First-principles data

1. Ti2V4Pd3 [Fmm2]: DFT-HSE06 volume 14.5 Å^3/atom
2. YCu2As2Te2O4 [I4/mmm]: r2SCAN+D3(BJ) volume 16.0 Å^3/atom
3. rhombohedral BiOsSr2O6 [#148]: MACE-MPA-0 (machine-learned potential) volume 14.9 Å^3/atom
4. tetragonal Ni3CuBa2P8 [#115], -2.4% uniaxial strain along [110]: GAM volume 17.6 Å^3/atom
5. Sc3GaAl4N8 [Cm], +1% biaxial strain in the (010) plane: DFT-HSE06 volume 12.0 Å^3/atom
6. rhombohedral Hg3CdS4 [#160], +2.4% uniaxial strain along [1-100]: Stillinger-Weber (force field) volume 25.3 Å^3/atom
7. monoclinic C16H6N4O4 [#4]: r2SCAN+D3(BJ) volume 10.5 Å^3/atom; vs experiment: volume = 10.83 Å³/atom (100 K, diffraction)
8. hexagonal B2Cl3I3 [#174]: HSE06+D3 volume 39.3 Å^3/atom
9. zinc-blende BeS [F-43m], -0.75% biaxial strain in the (111) plane: optPBE-vdW volume 14.5 Å^3/atom
10. hexagonal WMnP2 [#194]: DFT-HSE06 (remark: doubtful) volume 15.9 Å^3/atom
11. orthorhombic NiPd6Co2 [#69], +0.75% biaxial strain in the (001) plane: MACE-MPA-0 (machine-learned potential) volume 14.1 Å^3/atom
12. trigonal Pt2RhFe5 [#156]: MACE-MPA-0 (machine-learned potential) volume 13.5 Å^3/atom